First-principles data

- trigonal NaSi₂N₃ (space group P3₁, #144): r²SCAN atomic volume 10.4 Å³ per atom [experiment: NaSi2N3 (Cmc21): volume = 10.59 Å³/atom (293 K, diffraction)]